Task: estimate the PET-OMat-S (machine-learned potential) result for ilmenite NiO3Ti in R-3, no. 148 (remark: not the ground state).
Answer: mean atomic volume 10.4 Å³ per atom
Experimentally, it has a volume of 10.11 Å³/atom (diffraction).

Task: estimate the PET-MAD-S 1.6 (machine-learned potential) result for Ag2PdSn in Pmmn, no. 59.
Answer: mean atomic volume 17.8 Å³ per atom

Task: estimate the DFT (PBEsol) result for AsGa4Sb3 in P-43m, no. 215.
Answer: mean atomic volume 27.1 Å³ per atom

Q: What does DFT (PBEsol) give for Au4V in I4/m, no. 87?
A: The mean atomic volume is 16.3 Å³ per atom.

Q: What does DFT (PBE) give for BeF6Pd in R-3, no. 148?
A: The mean atomic volume is 10.7 Å³ per atom.

Task: estimate the DFT (PBE) result for MgO3Si in R3c, no. 161.
Answer: mean atomic volume 8.7 Å³ per atom
When MgO3Si (Pbca) is measured, the volume is 10.40 Å³/atom (diffraction).

Q: What does PET-OMat-S (machine-learned potential) give for GeS3SeSn in P1, no. 1?
A: The mean atomic volume is 29.2 Å³ per atom.

Q: What does MACE-MPA-0 (machine-learned potential) give for BGaSb2 in P3m1, no. 156?
A: The mean atomic volume is 23.7 Å³ per atom.